{"formula": "Sc2PtPdGa4", "sg": "Amm2", "xc": "HSE", "theoretical bandgap energy [eV]": 0.0}
{"formula": "AgSnBi", "sg": "I4mm", "case": "(100) surface, 6.7 Å film", "xc": "HISS", "theoretical bandgap energy [eV]": 0.0}
{"formula": "Ti2Ni2CuAl5", "sg": "P4/mbm", "xc": "HSE12", "theoretical bandgap energy [eV]": 0.0}
{"formula": "NbRh", "sg": "Pmma", "case": "(100) surface, 6.8 Å film", "xc": "HSE", "theoretical bandgap energy [eV]": 0.0, "observed": "bulk NbRh (phase not stated): band gap = 0 eV (a metal, no gap)"}
{"formula": "hexagonal ScAgSn", "sg": "P-6m2", "case": "(11-20) surface, 9.3 Å film", "xc": "r²SCAN", "theoretical bandgap energy [eV]": 0.0}
{"formula": "BaSrGe", "sg": "F-43m", "xc": "TPSSh", "theoretical bandgap energy [eV]": 0.5}
{"formula": "rhombohedral BaHfP2", "sg": "R-3m", "xc": "HSE12", "theoretical bandgap energy [eV]": 0.0}
{"formula": "tetragonal Cr4Ga", "sg": "I4/m", "xc": "SCAN", "theoretical bandgap energy [eV]": 0.0}
{"formula": "ScAg3Zn2", "sg": "P63/mmc", "case": "(10-10) surface, 3.9 Å film", "xc": "HSE", "theoretical bandgap energy [eV]": 0.0}
{"formula": "monoclinic Rh3Ni2CuAl6", "sg": "C2/m", "case": "(001) surface, 18.7 Å film", "xc": "HSE", "theoretical bandgap energy [eV]": 0.0}
{"formula": "wolframite-type MgMoO4", "xc": "r²SCAN", "theoretical bandgap energy [eV]": 2.9, "observed": "MgMoO4 (C2/m): optical gap = 4.97 eV (the energy at which the edge's Urbach tails converge, from 100 to 500 K, by optical absorption, on a single crystal)"}
{"formula": "zinc blende BeO", "xc": "HSE", "theoretical bandgap energy [eV]": 8.7, "observed": "BeO (P63mc): band gap = 10.6 eV"}
{"formula": "trigonal Pb6Se5Te", "sg": "P-3m1", "xc": "HSE", "theoretical bandgap energy [eV]": 0.9}
{"formula": "orthorhombic perovskite NaFeF3", "case": "(100) surface, 11.3 Å film", "xc": "HSE", "theoretical bandgap energy [eV]": 3.2}
{"formula": "tetragonal Ir2AuSi2", "sg": "I4/mmm", "case": "(101) surface, 3.5 Å film", "xc": "HISS+SOC", "theoretical bandgap energy [eV]": 0.0}
{"formula": "orthorhombic TiPt2", "sg": "Immm", "case": "(010) surface, 7.5 Å film", "xc": "HSE03+SOC", "theoretical bandgap energy [eV]": 0.0}
{"formula": "trigonal Zr3TiSe8", "sg": "P-3m1", "xc": "OFR2", "theoretical bandgap energy [eV]": 0.2}
{"formula": "SrAg5Se4", "sg": "Immm", "xc": "HSE", "theoretical bandgap energy [eV]": 0.0}
{"formula": "tetragonal Y3Pt2Ni", "sg": "P4/mmm", "case": "(110) surface, 12.1 Å film", "xc": "r2SCAN+rVV10", "theoretical bandgap energy [eV]": 0.0}
{"formula": "Mo2Ru4CuAl", "sg": "R-3m", "case": "(11-20) surface, 4.3 Å film", "xc": "r2SCAN+D3(BJ)+SOC", "theoretical bandgap energy [eV]": 0.0}
{"formula": "tetragonal MnFe2CoNi2", "sg": "P4mm", "case": "(110) surface, 6.9 Å film", "xc": "HSEsol", "theoretical bandgap energy [eV]": 0.0}
{"formula": "tetragonal Sc2N", "sg": "I41/amd", "case": "(001) surface, 11.8 Å film", "xc": "GGA-PBEsol", "theoretical bandgap energy [eV]": 0.0}
{"formula": "Zr6GeSb2", "sg": "P-62m", "xc": "HSE", "theoretical bandgap energy [eV]": 0.0}
{"formula": "Nb4MoGe3", "sg": "I4/mcm", "xc": "HSE", "theoretical bandgap energy [eV]": 0.0}
{"formula": "Pb5STe4", "sg": "C2/m", "case": "(010) surface, 4.5 Å film", "xc": "r2SCAN+rVV10", "theoretical bandgap energy [eV]": 1.3}
{"formula": "hexagonal Rh3Cu", "sg": "P-6m2", "xc": "HSE", "theoretical bandgap energy [eV]": 0.0}
{"formula": "tetragonal YRh2Zn4", "sg": "P42/mnm", "case": "(100) surface, 11.0 Å film", "xc": "HSE", "theoretical bandgap energy [eV]": 0.0}
{"formula": "tetragonal La2AsSe", "sg": "P4/mmm", "case": "(110) surface, 6.1 Å film", "xc": "r2SCAN+SOC", "theoretical bandgap energy [eV]": 0.0}
{"formula": "cubic YGa3", "sg": "Pm-3m", "case": "(111) surface, 14.6 Å film", "xc": "WC", "theoretical bandgap energy [eV]": 0.0}
{"formula": "orthorhombic MgZn3O4", "sg": "Cmcm", "case": "(010) surface, 7.8 Å film", "xc": "HSE", "theoretical bandgap energy [eV]": 0.8, "observed": "Mg0.25Zn0.75O (alloy, wurtzite, P63mc): band gap = 3.8 eV (film, 300 K, optical absorption)"}
{"formula": "Rh5AgIn4", "sg": "P4/mmm", "case": "(101) surface, 9.4 Å film", "xc": "HSE12s", "theoretical bandgap energy [eV]": 0.0}
{"formula": "Zr2PdNi2", "case": "(100) film, about 10 Å thick (on the ordered crystal's own axes), with Au for the outermost Ni", "xc": "HSE", "theoretical bandgap energy [eV]": 0.0}